{"formula": "PtPb", "sg": "P63/mmc", "xc": "DFT-r2SCAN", "energy of formation [eV/atom]": -0.3, "expt.": "formation enthalpy = -69.39 kJ/mol (high-temperature direct synthesis calorimetry)"}